When GaAlAs₂ (Pmn2₁) is calculated with PBE, the shear modulus (VRH average) is 40.34 GPa, the Young's modulus (Voigt–Reuss–Hill average) is 100.1 GPa, the Poisson's ratio (Hill) is 0.240, the theoretical Vickers hardness (H_v, empirical model) is 6.091 GPa and the polycrystalline longitudinal elastic wave velocity v_l is 5.216 km s⁻¹.

We ran rev-vdW-DF2 on TaSn₃S₇Se (P3m1) and found that its volume is 22.6 Å3/atom.

When Ge (P43212) (-0.75% uniaxial strain along [110]) is calculated with MACE-MPA-0 (machine-learned potential), the volume is 21.9 Å3/atom. Experimentally, unstrained Ge (P43212) has a volume of 20.45 Å³/atom (diffraction).

When In₃GaN₄ (Pm) (+4.5% shear strain between [001] and [010]) is calculated with PBEsol, the average nearest-neighbor distance ⟨d_NN⟩ is 2.048 Å, the minimum distance from N to its nearest neighbors is 1.946 Å and the longest N bond length in the first coordination shell is 2.201 Å.